First-principles data

Zr₃Rh (Pm3̄n) | PET-OMat-S (machine-learned potential) | volume: 20.0 Å³ per atom
KNaTa₂O₆ (Amm2), under an applied pressure of 2.5 GPa | PET-OMat-S (machine-learned potential) | volume: 12.7 Å³ per atom
Nb₂WMoSe₈ (Pmm2) | GFN1-xTB (tight binding) (remark: doubtful: it relaxed to a cell whose proportions differ from the given one's by over 8%) | volume: 18.5 Å³ per atom
Cu₅Au₂Al (I4/mmm) | r²SCAN+SOC | volume: 13.3 Å³ per atom
Pb₅Sn₂Se₂Te₅ (R3m), under an applied pressure of 1 GPa | GGA-PBEsol | volume: 30.6 Å³ per atom
La₂NiAs (Pnma) | HSE | volume: 24.8 Å³ per atom
Ge2HgS2Te (P-3m1), at 3 GPa | GGA-PBEsol | volume: 20.7 Å³ per atom
Ga₄Al₃N₃As₄ (Imm2) | PET-OMat-S (machine-learned potential) | volume: 17.5 Å³ per atom
TaCoSi (Pnma) | GGA-PBEsol | volume: 12.9 Å³ per atom
Sn₂V₂SSe₇ (P3m1) | r²SCAN+D3(BJ) | volume: 22.3 Å³ per atom
Mn3Se4 (Fd-3m) | PET-OMat-S (machine-learned potential) | volume: 22.2 Å³ per atom
Rh2VAl (Fm-3m) | PET-OMat-S (machine-learned potential) | volume: 13.9 Å³ per atom
Ca₂Ga₂O₅ (Ima2) | GGA-PBEsol | volume: 12.1 Å³ per atom
Hf₅Fe (C2/m), uniaxially strained by +0.5% along [001] | r²SCAN | volume: 19.9 Å³ per atom
Tl₄IrS₄ (C2/m) | HSE | volume: 22.9 Å³ per atom
L21 UNi₂In, +3.6% isotropic strain within the (001) plane | GGA-PBEsol | volume: 16.9 Å³ per atom
Ta₂CrMn₃ (R3̄m), parallel spins | DFT-LDA (remark: doubtful) | volume: 12.6 Å³ per atom
TaAs (P63/mmc) | r²SCAN | volume: 21.5 Å³ per atom
WC (tungsten monocarbide) (P4/nmm), +0.75% isotropic strain within the (100) plane | r²SCAN | volume: 10.6 Å³ per atom; vs measured: unstrained WC (P-6m2): volume 10.32 Å³/atom (diffraction)
A15 Nb3Si (Pm-3n) | r²SCAN | volume: 16.5 Å³ per atom; vs measured: Nb3Si (Pm-3m): volume 18.79 Å³/atom (diffraction)
ScRhSi (Pnma) | MACE-MPA-0 (machine-learned potential) | volume: 16.2 Å³ per atom
Bi₂Te₃ (bismuth(III) telluride) (C2) | PET-MAD-S 1.6+D3(BJ) (machine-learned potential) | volume: 35.6 Å³ per atom; vs measured: Bi2Te3 (R-3m): volume 33.95 Å³/atom (diffraction)
HfNb₂Si₂C₅ (R3m), -1.5% isotropic strain within the (0001) plane | GGA-PBEsol | volume: 12.6 Å³ per atom
C2Cl4N3P (Cmcm), +1% biaxial strain in the (001) plane | rev-vdW-DF2 | volume: 19.6 Å³ per atom